DFT results

Compound & Symmetry & System & Functional & Remark & Calculated electronic band gap [eV] & lab value \\
\hline
SiSe2 & P2_1/c & uniaxial ε_[010] = -3%, ε⊥ = 0 & PBE0-1/3 & - & 4.37 & unstrained SiSe2 (phase not stated): band gap 2.4 eV \\
Zr6Ge2N & P-31m & (11-20) plane strained biaxially by -1% & HSE06 & - & 0.00 & - \\
Ag3Mn3VS8 & R-3m & +1.5% equibiaxial strain in (0001), other strain components zero & HISS & - & 0.00 & - \\
Cu2AuTe6 & P-31m & using the Pd2AuTe6 cell parameters & HSE06 & - & 0.00 & - \\
Cu6Sn & R-3m & using the Cu6Ge cell parameters & HSE06 & - & 0.00 & - \\
MgGa2HfO6 & R3 & - & HSE06 & - & 5.45 & - \\
CaCdMo2O8 & I-4 & on the lattice of SrCaMo2O8 & SCAN & - & 2.95 & - \\
Cd6S2SeTe3 & Cm & +1% biaxial strain in the (001) plane & MS2 & - & 0.73 & - \\
PtS & P4_2/mmc & - & LDA & - & 0.33 & band gap 0.64 eV (tetragonal, B17, polycrystal, thermal gap, p-type) \\
Y3Ru2Al & P4/mmm & - & HSE12s+SOC & - & 0.00 & - \\
gamma-SeO2 & - & - & HSE06+D3(BJ) & - & 5.08 & - \\
GeBiSbTe4 & - & nanosheet, isotropic in-plane strain of +1.2% & HSE06 & - & 0.54 & - \\
Nb2VNi & Ama2 & -1.6% uniaxial strain along [010] & HSE06 & - & 0.00 & - \\
TaNbCN & R-3m & +2.4% strain applied along the [0001] axis & r2SCAN & - & 0.00 & - \\
Ti4SeS3Te4 & Cm & using the Hf4SeS3Te4 cell parameters & rev-vdW-DF2 & - & 0.00 & - \\
1T-HfTe2 & P-3m1 & uniaxial ε_[11-20] = +1.6%, ε⊥ = 0 & HSE06+D3(BJ) & - & 0.00 & - \\
SnSi8C & R3m & -2.4% strain applied along the [11-20] axis & HSE06 & - & 0.00 & - \\
NiS2 & P-3m1 & - & M06-SX & - & 0.00 & NiS2 (cubic pyrite, Pa-3): band gap 0.3 eV (300 K, optical studies) \\
dimorphite (As4S3) & Pnma & - & HSE06+D3 & doubtful: the cell may not be fully relaxed & 2.97 & - \\
Ni3Ti-type TiPt3 & - & (0001) plane strained biaxially by -2% & r²SCAN-L & - & 0.00 & - \\
β-PbO2 & P42/mnm & +3% shear strain between [001] and [110] & AM05 & - & 0.00 & unstrained PbO2 (β, P42/mnm): optical gap 1.7 eV \\
Rb2SeCl6 & Fm-3m & - & HSE06 & - & 3.41 & - \\
CeRu2CP & Cmcm & (001) plane strained biaxially by +2.25% & MS-B86bl & - & 0.00 & - \\
C2Cl2FNS & P2_12_12_1 & (001) plane strained biaxially by +3.6% & HSEsol & - & 5.15 & - \\